Q: What does DFT (PBEsol) give for Hf2Ti3TaN6 [Cm]?
A: The density of states within about 0.4 eV of the Fermi energy is 0.373 states/eV per atom.

Task: estimate the hybrid DFT (HSE06) result for Mg2BiCl [R3m].
Answer: calculated energy gap 0.59 eV

Task: estimate the rev-vdW-DF2 result for magnesium copper oxide (MgCu2O3) [P4mm, no. 99] (pressure: 3 GPa).
Answer: calculated energy gap 0.00 eV
As measured, MgCu2O3 (Pmmn) at ambient pressure has a band gap of 1.0 eV.

Task: estimate the revPBE+D3 result for GaSBr [Pmmn, no. 59].
Answer: atomic volume 23.2 Å³/atom

Q: What does DFT (r2SCAN) give for AgCoSn [I4/mmm] (remark: doubtful)?
A: The atomic volume is 17.4 Å³/atom.

Task: estimate the DFT (PBEsol) result for Fe2Mn intermetallic [P-3m1, no. 164] (remark: not the ground state).
Answer: density ρ 9.104 g/cm3, mean nearest-neighbour distance 2.423 Å, a-axis lattice constant 2.426 Å, length of lattice vector c 5.963 Å and average Mn-site bond length (12 nearest neighbors) 2.425 Å

Task: estimate the PET-OMat-S (machine-learned potential) result for ordered GaTe0.5Se0.5 [R-3m, no. 166] (+2% isotropic strain within the (11-20) plane).
Answer: energy relative to the unstrained structure 3.660 meV atom⁻¹ and mean in-plane stress (negative in compression) 1.253 GPa

Task: estimate the DFT (PBE) result for hafnium tungsten oxide (HfWO5) [Pc, no. 7] (strained +1.5% in shear between [010] and [100]).
Answer: mean nearest-neighbour distance 1.892 Å, shortest W–X distance (X in the first shell) 1.790 Å and d_max from W to its first coordination shell 2.107 Å

Q: What does DFT (PBEsol) give for Ag3Pd3Sn2 [Pm]?
A: The density of states within about 0.2 eV of the Fermi energy is 0.356 states/eV per atom.

Task: estimate the WC result for PdNi2 intermetallic [I4/mmm, no. 139] (ferromagnetic (100) sheets with alternating magnetization) (remark: doubtful: it includes the strain energy of another functional's geometry).
Answer: E − E(FM start) 58.79 meV per Ni atom

Q: What does PBEsol+D3(BJ) give for CdZn2SeTe2 [Cm, no. 8] (+2.4% isotropic strain within the (010) plane)?
A: The calculated energy gap is 0.34 eV.

Q: What does DFT (PBEsol) give for cesium tungsten chloride (CsW3Cl9) [P-3, no. 147] (-0.8% isotropic strain within the (0001) plane) (remark: doubtful: the average over energy may be far from the value at the Fermi level itself, and can even change the other way)?
A: The density of states within about 0.4 eV of the Fermi energy is 0.414 states/eV per atom.